{"compound": "SnCuO2", "space_group": "Cm", "system": "sheet, 1 layer", "method": "rVV10", "formation energy [eV/atom]": -0.88}
{"compound": "tetragonal HfS2 (110)", "space_group": "I-42d, No. 122", "system": "5.8 Å film", "experiment": "bulk HfS2 (1T layered, P-3m1): band gap 2.0 eV", "method": "PBE0@PBE", "remark": "doubtful: the cells may differ in a second way, such as a distortion that only some of them made, so their differences needn't come from the stated change", "computed band gap [eV]": 3.61}
{"compound": "trigonal Al2GaP3 (11-20)", "space_group": "P3m1, No. 156", "system": "3.8 Å film", "method": "HSE06@PBE", "computed band gap [eV]": 2.90}
{"compound": "trigonal GaTlSeTe", "space_group": "P-3m1, No. 164", "system": "free-standing 2D crystal, 1 layer", "method": "LDA", "remark": "doubtful: it includes the strain energy of another functional's geometry", "formation energy [eV/atom]": -0.15}